Task: estimate the DFT (r2SCAN) result for As1 Ga3 In1 Sb3 [No. 156] (on the lattice of InGa3PSb3).
Answer: density of states N(E) averaged over approximately E_F ± 0.2 eV 0.049 states/eV per atom

Q: What does DFT (r2SCAN) give for Ge3Si6C [Imm2]?
A: The formation energy per atom is 0.21 eV per atom.

Q: What does DFT (r2SCAN) give for Mg4 O7 Zn3 [No. 166]?
A: The reciprocal of the direction-averaged inverse hole effective mass is 1.250 m_e.

Q: What does DFT (r2SCAN) give for As5 Ga2 In3 [No. 5]?
A: The reciprocal of the direction-averaged inverse hole effective mass is 0.078 m_e.

Task: estimate the hybrid DFT (HSE06) result for Ni2 Pd1 Sn2 [No. 156] (+1.5% biaxial strain in the (0001) plane).
Answer: theoretical E_gap 0.00 eV

Q: What does DFT (r2SCAN) give for Ba4 Bi2 Mg1 N2 Sr1 [No. 65]?
A: The Hill-averaged shear modulus G_H is 29.61 GPa, the E_VRH is 71.90 GPa, the ν (Hill average) is 0.214, the longitudinal sound velocity v_l (polycrystalline) is 3.688 km s⁻¹, the transverse sound velocity v_t of the polycrystalline aggregate is 2.224 km s⁻¹ and the Debye characteristic temperature from elastic data is 233.8 K.

Q: What does MACE-MPA-0 (machine-learned potential) give for Cu3 Pt5 [No. 166]?
A: The formation energy per atom is -0.14 eV per atom.

Q: What does LDA (VWN) give for CsFeO2 [Fd-3m] (remark: not the ground state)?
A: The density of states N(E) averaged over approximately E_F ± 0.2 eV is 0.921 states/eV per atom, the spin polarisation in the vicinity of the Fermi level is -4.35 % and the largest atomic spin magnetic moment is 2.956 μ_B.
When CsFeO2 (Pbca) is measured, the ordered moment is 3.9 μB (for Fe, neutron powder diffraction).